{"compound": "PtCl2Br2", "space_group": "P2/m", "method": "r²SCAN+D3(BJ)", "remark": "doubtful; without LO-TO splitting", "top optical phonon [cm-1]": 331}
{"compound": "Au5Ag", "space_group": "Cmmm, no. 65", "method": "GGA-PBEsol", "remark": "without LO-TO splitting", "top optical phonon [cm-1]": 158}
{"compound": "CsBiIn2Br6", "space_group": "R3", "method": "GGA-PBEsol", "remark": "without LO-TO splitting", "top optical phonon [cm-1]": 144}
{"compound": "Cd2AsI", "space_group": "I-42d, no. 122", "system": "at 1 GPa", "method": "GGA-PBEsol", "remark": "without LO-TO splitting", "top optical phonon [cm-1]": 252}
{"compound": "HgSO4", "space_group": "Pmn21, no. 31", "method": "PET-OMAD-S (machine-learned potential)", "remark": "without LO-TO splitting", "top optical phonon [cm-1]": 1099}
{"compound": "Sr3Ga2SnSi", "space_group": "Imm2, no. 44", "method": "GGA-PBEsol", "remark": "without LO-TO splitting", "top optical phonon [cm-1]": 274}
{"compound": "BeZnSi2P4", "space_group": "I-4, no. 82", "method": "GGA-PBEsol", "remark": "without LO-TO splitting", "top optical phonon [cm-1]": 568}
{"compound": "In3BN2P2", "space_group": "P-4m2, no. 115", "system": "+0.75% biaxial strain in the (001) plane", "method": "GGA-PBEsol", "remark": "without LO-TO splitting", "top optical phonon [cm-1]": 630}
{"compound": "CaPdGa2Pb", "space_group": "I4mm, no. 107", "method": "PET-OMat-S (machine-learned potential)", "remark": "without LO-TO splitting", "top optical phonon [cm-1]": 174}
{"compound": "shcherbinaite (V2O5)", "system": "+4.5% uniaxial strain along [010]", "method": "MACE-MPA-0 (machine-learned potential)", "remark": "doubtful: it relaxed to a cell whose proportions differ from the given one's by over 8%; without LO-TO splitting", "top optical phonon [cm-1]": 1010, "experiment": "unstrained V2O5 (layered V2O5 (PDF 41-1426), Pmmn): highest zone-centre phonon 996 cm⁻¹ (powder, operando Raman spectroscopy)"}
{"compound": "HfMnPtRh", "space_group": "F-43m, no. 216", "method": "HSE", "remark": "without LO-TO splitting", "top optical phonon [cm-1]": 205}
{"compound": "CaScGe2", "space_group": "Amm2, no. 38", "method": "MACE-MPA-0 (machine-learned potential)", "remark": "without LO-TO splitting", "top optical phonon [cm-1]": 230}
{"compound": "Tl3SO4F", "space_group": "P-43m, no. 215", "system": "on the lattice of Cs3SO4F", "method": "SevenNet-l3i5 (machine-learned potential)", "remark": "without LO-TO splitting", "top optical phonon [cm-1]": 935}
{"compound": "ScTiN", "space_group": "P-6m2, no. 187", "method": "HSE", "remark": "without LO-TO splitting", "top optical phonon [cm-1]": 621}
{"compound": "TaPt8", "space_group": "I4/mmm, no. 139", "method": "GGA-PBEsol", "remark": "without LO-TO splitting", "top optical phonon [cm-1]": 180}
{"compound": "LaScIn2O6", "space_group": "R-3", "system": "-0.8% uniaxial strain along [11-20]", "method": "GGA-PBEsol", "remark": "without LO-TO splitting", "top optical phonon [cm-1]": 584}